Computed values

GGA-PBEsol predicts that YSc2GaN4 [R-3m, no. 166] (in the YSc2InN4 lattice) has an elastic constant C33 of 335.3 GPa, an elastic constant C44 of 56.53 GPa, a Poisson's ratio (Hill average) of 0.357, a longitudinal speed of sound in a polycrystal of 6.381 km/s, a transverse speed of sound in a polycrystal of 3.010 km/s and an elastic Debye temperature of 436.8 K.
DFT-LDA gives ZnO (zinc oxide) an elastic constant C33 of 232.8 GPa and an elastic constant C44 of 37.22 GPa. In the lab, it shows a C33 of 211 GPa and a C44 of 42.5 GPa (at room temperature, on a single crystal).
optB88-vdW gives SnNbS2Se2 [P3m1, no. 156] an elastic constant C33 of 39.06 GPa, an elastic constant C44 of 8.42 GPa and a Poisson's ratio (Hill average) of 0.263.
GFN1-xTB (tight binding) gives AgCl (silver chloride) [P6_3mc, no. 186] an elastic constant C33 of 55.42 GPa and an elastic constant C44 of 4.86 GPa.